We ran DFT-PBEsol on Li1 O2 V1 (space group R-3m) (-3% uniaxial strain along [0001]) (remark: without LO-TO splitting) and found that its highest Γ-point phonon frequency is 627 cm^-1. When Ti (space group Im-3m) is calculated with AM05, the mean atomic volume is 16.8 Å³/atom. In the lab, it shows a volume of 17.68 Å³/atom (298 K, diffraction). When zinc blende SiGe (+2% uniaxial strain along [111]) is calculated with GW (G0W0@PBE), the computed lowest direct band-gap energy E_dir is 2.156 eV. We ran DFT-PBE on Co1 In1 Ni1 (space group P63/mmc) (at 8 GPa) and found that its a-axis lattice constant is 4.271 Å, its lattice parameter c is 5.082 Å, its density is 9.615 g/cc, its average distance from each atom to its closest neighbor is 2.491 Å, its minimum first-shell distance around In is 2.466 Å and its first-shell In bond distance (max.) is 2.774 Å. When Co1 Fe2 Pt1 (space group Amm2) (+1.5% uniaxial strain along [001]) is calculated with MACE-MPA-0 (machine-learned potential), the E_strained − E_unstrained is 1.208 meV atom⁻¹ and the longitudinal stress in uniaxial tension (+) or compression (−) is 2.032 GPa. We ran DFT-r2SCAN on Pb1 Se1 Te1 Zn1 (space group R3m) and found that its electron effective mass m* is 0.44 m0. We ran PET-OMat-S (machine-learned potential) on Hf1 Pt1 Si2 (space group Pmc21) (-2.4% biaxial strain in the (010) plane) and found that its mean atomic volume is 16.2 Å³/atom. When In2GaAs3 (space group Cm) is calculated with MACE-MPA-0 (machine-learned potential), the Voigt–Reuss–Hill shear modulus is 24.61 GPa, the aggregate Young's modulus Y (VRH) is 64.01 GPa, the Poisson's ratio (Voigt–Reuss–Hill average) is 0.301, the calculated Vickers hardness (empirical relation) is 3.716 GPa, the longitudinal wave velocity of the polycrystalline aggregate is 4.066 km s⁻¹ and the transverse sound velocity vt of the polycrystalline aggregate is 2.171 km s⁻¹. We ran DFT-PBE on C2 Si1 Ta1 (space group P3m1) and found that its mean atomic volume is 12.4 Å³/atom. We ran DFT-PBEsol on Nb1 O8 Ti1 V2 (space group Cmmm) and found that its net magnetic moment μ is 0.25 μB/atom. When Co4 Mn1 Ni3 (space group P-4m2) is calculated with PET-OMat-S (machine-learned potential), the B0 is 169 GPa. We ran DFT-PBEsol on BaCaHf2O6 (space group Amm2) and found that its mean atomic volume is 13.8 Å³/atom.